{"compound": "LiSe₃Sn₂", "space_group": "Immm", "method": "DFT (PBEsol)", "Allen–Dynes logarithmic average frequency [meV]": 10.9, "intrinsic London penetration depth [nm]": 72, "clean-limit coherence length [nm]": 44, "superconducting gap anisotropy on the Fermi surface [%]": 28, "product λ⟨ω²⟩ of EPC constant and mean square phonon frequency [meV²]": 162}
{"compound": "Dy₂S₆Sc₃", "space_group": "C2/c", "method": "r²SCAN, for the best-conducting or the mean polarisation", "lowest plasmon resonance energy (max-conductivity or avg. polarization) [eV]": 2.07}
{"compound": "Ni₂Si₃", "space_group": "P-3m1", "method": "r2SCAN meta-GGA", "density [g/cc]": 5.39, "energy relative to the most stable decomposition products [meV atom⁻¹]": 205, "atomisation energy per atom [eV per atom]": 4.86, "density of states at the Fermi energy [per eV per atom]": 0.43}
{"compound": "SnO", "space_group": "P21/c", "system": "start: r²SCAN", "method": "G0W0 from r²SCAN", "lowest direct Eg^QP (G0W0 from r2SCAN) [eV]": 2.30, "energy difference between the lowest direct and fundamental quasiparticle gaps (G₀W₀, r²SCAN starting point) [eV]": 0.00, "experiment": "SnO (P4/nmm): smallest direct gap 2.5 eV"}
{"compound": "AgAlHg₂S₄", "space_group": "I-42m", "method": "r2SCAN meta-GGA", "net magnetic moment μ [μB per atom]": 0.00}
{"compound": "BeNi₂Si", "space_group": "Fm-3m", "system": "element: Ni", "method": "r²SCAN, harmonic", "RMS displacement of Ni along one axis at 298 K (r2SCAN) [Å]": 0.081}
{"compound": "AsPtSr", "space_group": "P6₃/mmc", "method": "anisotropic Eliashberg theory in PBEsol", "Tc (aniso. Eliashberg) [K]": 4.5, "experiment": "superconducting temperature 2.4 K (by magnetisation, on a polycrystal)"}
{"compound": "Sr2GeO4", "space_group": "P21/c", "method": "r2SCAN meta-GGA", "electron band mass [mₑ]": 0.42}
{"compound": "CaLi₂O₈S₂", "space_group": "C2/c", "system": "gap: G0W0", "method": "the Bethe-Salpeter equation (on r²SCAN's bands)", "Bethe-Salpeter binding energy Eb of the first singlet exciton [eV]": 1.290, "energy offset ΔE of the lowest optically bright exciton from the lowest singlet state [meV]": 606, "energy difference ΔE between the first non-dark singlet state and the lowest singlet state [meV]": 213, "exciton singlet–triplet splitting [meV]": 243.9}
{"compound": "Cu₂S₄Zr", "space_group": "P-3m1", "method": "PBEsol with the coupling to phonons", "γ [mJ/(mol K²)]": 7.49}
{"compound": "HfZrN2Se", "space_group": "P-6m2", "method": "r2SCAN meta-GGA", "E_form [eV per atom]": -1.89}
{"compound": "ordered NaCaBr₁.₅Cl₁.₅", "space_group": "R3", "method": "derived from a switching path (energies and Berry phases in r²SCAN)", "ideal polarisation-reversal field divided by the depolarising field P/ε0 [%]": 8.58, "polar well depth/barrier height ratio [%]": 100}
{"compound": "PbPtSe", "space_group": "P3121", "method": "DFT (PBEsol)", "density [g/cc]": 11.70, "density of states at the Fermi energy [per eV per atom]": 0.39}
{"compound": "BeCl₆Cs₂Mg", "space_group": "Fm-3m", "method": "HSE06 hybrid DFT", "volume [Å³/atom]": 24.2}
{"compound": "F₅H₃Sr", "space_group": "P1", "system": "gap: G0W0, wavelength: 150, thickness: 500", "method": "r²SCAN with independent particles and G0W0's gap", "polarization anisotropy of the absorption onset [eV]": 0.41, "absorption coefficient at 150 nm [per μm]": 0.00, "high-frequency dielectric constant ε∞ in the independent-particle approximation": 1.77, "V-number": 177.4}
{"compound": "Mo₂NaS₄", "space_group": "C2/m", "system": "wavelength: 633, thickness: 10", "method": "PBEsol, for the best-conducting or the mean polarisation", "remark": "above a zero of ε1 at 1.10 eV that is too damped to count", "lowest plasmon resonance energy (max-conductivity or avg. polarization) [eV]": 20.58}
{"compound": "Mg₂Sb₂Sr", "space_group": "P-3m1", "method": "r2SCAN meta-GGA", "net magnetic moment μ [μB per atom]": 0.00}
{"compound": "Cl₂FRbSn", "space_group": "Cmcm", "method": "r²SCAN+rVV10", "E_form [eV per atom]": -1.97}
{"compound": "NbO2I", "space_group": "P21/m", "method": "r²SCAN, of the electrons alone, at long wavelengths", "n_max − n_min": 0.267, "refractive index n": 2.517}
{"compound": "SrNiBN", "space_group": "P4/nmm", "method": "r2SCAN meta-GGA", "volume [Å³/atom]": 13.2}
{"compound": "La3Ga5ZrO14", "space_group": "P321", "method": "r2SCAN meta-GGA", "highest piezoelectric coupling k² for thickness-longitudinal vibration [%]": 0.1, "maximum longitudinal piezoelectric coefficient d33 [pC/N]": 2.4, "maximum longitudinal piezoelectric stress coefficient [C/m2]": 0.22, "largest thin-film transverse piezoelectric coefficient e31,f [C/m2]": 0.44, "maximum longitudinal piezoelectric voltage coefficient [mV m/N]": 13.7, "maximum piezoelectric energy-harvesting FOM (e31,f)²/(ε_0ε_r) [GPa]": 1.1}
{"compound": "H₃LiMg", "space_group": "R3c", "method": "r2SCAN meta-GGA", "hydrostatic charge constant (dh) [pC/N]": 5.2, "algebraically smallest principal piezoelectric strain constant under a polar-axis field [pC/N]": 1.5, "maximum shear piezoelectric coefficient [pC/N]": 1.2, "max. thickness-shear k² [%]": 0.1}
{"compound": "La2ThPb", "space_group": "P4/mmm", "method": "DFT (PBEsol)", "density [g/cc]": 9.83, "density of states at the Fermi energy [per eV per atom]": 1.07}
{"compound": "Be₂Ir₃Si", "space_group": "P-3m1", "method": "isotropic Eliashberg theory in r²SCAN", "isotropic Eliashberg Tc (r2SCAN) [K]": 0.0}